First-principles data

crystal & symmetry & functional & average volume per atom [A^3/atom] & experiment \\
\hline
Cd2ZnSe3 & Imm2 & r²SCAN+rVV10 & 26.2 & - \\
TiO(SO4) & C2/c & r2SCAN & 12.0 & TiO(SO4) (Pnma): volume 12.95 Å³/atom (298 K, diffraction) \\
Sn2P2S6 & Pc & r2SCAN & 24.7 & volume 22.86 Å³/atom (diffraction) \\
γ-MnS & P63mc & r2SCAN & 21.4 & MnS (F-43m): volume 21.95 Å³/atom (diffraction) \\
AgIn(SeO₄)₂ & C2/m & r2SCAN & 14.6 & - \\
wurtz-kesterite Ag₂FeSiS₄ & - & r2SCAN & 20.8 & - \\
neodymium platinum oxide Nd₂Pt₂O₇ & Fd3̄m & r2SCAN & 12.9 & volume 12.80 Å³/atom (diffraction) \\
Hf₄C₃N & Pm3̄m & r2SCAN & 12.3 & - \\
ordered Mg₀.₂₅Hg₀.₇₅Te & I4̄2m & r²SCAN+rVV10 & 34.4 & - \\
barium hafnium zirconium oxide Ba₃HfZr₂O₉ & P3̄m1 & r2SCAN & 14.8 & - \\
BaCo3O6 & C2/m & r²SCAN+U & 12.7 & - \\
O'3-NaNiO₂ & - & r²SCAN+U & 9.8 & volume 9.98 Å³/atom (diffraction) \\
K₂S₂O₇ & C2/c & r2SCAN & 14.9 & volume 14.95 Å³/atom (diffraction) \\
weberite-type La₃TaO₇ & Cmcm & r2SCAN & 15.2 & - \\
Na₅Er₄Si₄O₁₆F & I4̄ & r2SCAN & 11.7 & - \\
ordered Sr₀.₅Ca₀.₅Te & R3̄m & r²SCAN+rVV10 & 34.4 & - \\